First-principles data

Crystal & Space group & System & Functional & Volume per atom [Å^3/atom] & experiment \\
\hline
alpha-ZrNI & Pmmn & - & r2SCAN+D4 & 25 & - \\
NbNiB & Cmcm & - & DFT-r2SCAN & 11 & volume 11.41 Å³/atom (diffraction) \\
Cs$_2$NaBr$_3$ & Immm & - & r2SCAN+rVV10 & 41 & - \\
AgCuO2 & C2/m & - & DFT-HSE06 & 13 & AgCuO2 (R-3m): volume 12.39 Å³/atom (diffraction) \\
CaTiF6 & R-3 & - & DFT-r2SCAN & 17 & CaTiF6 (R-3m): volume 16.99 Å³/atom (diffraction) \\
NbMn2Fe4Ga6 & Immm & - & DFT-r2SCAN & 14 & - \\
Cs$_2$PbF$_6$ & P6$_3$mc & - & DFT-r2SCAN & 21 & - \\
Y2Ir5P2 & R-3m & - & DFT-r2SCAN & 17 & - \\
TmMg5Tl3 & Fmm2 & - & DFT-r2SCAN & 24 & - \\
SrCa$_2$F$_6$ & P$\bar{3}$m1 & - & r2SCAN+rVV10 & 14 & - \\
lanthanum nickel borocarbide & I4/mmm & - & DFT-r2SCAN & 12 & - \\
Li$_2$V$_2$O$_5$(SO$_4$) & Fmm2 & no spin & r2SCAN+U & 13 & - \\
Rh2PdSn & Fm-3m & - & DFT-r2SCAN & 15 & - \\
thallous oxide & P$\bar{4}$m2 & - & rev-vdW-DF2 & 26 & Tl2O (R-3m): volume 22.51 Å³/atom (diffraction) \\
V$_5$Si$_3$B & P6$_3$/mcm & - & DFT-r2SCAN & 12 & - \\
CaMgZnN$_2$ & P3m1 & - & DFT-r2SCAN & 13 & - \\